{"compound": "hexagonal CdPb4S5", "space_group": "P-6m2", "method": "PET-OMat-S (machine-learned potential)", "mean atomic volume [Å3/atom]": 31.6}
{"compound": "SnS2", "space_group": "I-42d", "system": "+2.4% biaxial strain in the (001) plane", "method": "DFT-PBE", "remark": "without LO-TO splitting", "highest phonon wavenumber at q = 0 (without LO–TO splitting) [cm⁻¹]": 339, "measured": "unstrained SnS2 (P-3m1): highest zone-centre phonon 339 cm⁻¹ (single crystal, room-temperature far-infrared reflectivity)"}
{"compound": "Ge4NBr4Cl", "system": "2D sheet", "method": "DFT-PBE", "remark": "doubtful", "electron affinity χ [eV]": 3.42}
{"compound": "trigonal GeVCSn", "space_group": "P3m1", "method": "rev-vdW-DF2", "mean atomic volume [Å3/atom]": 17.9}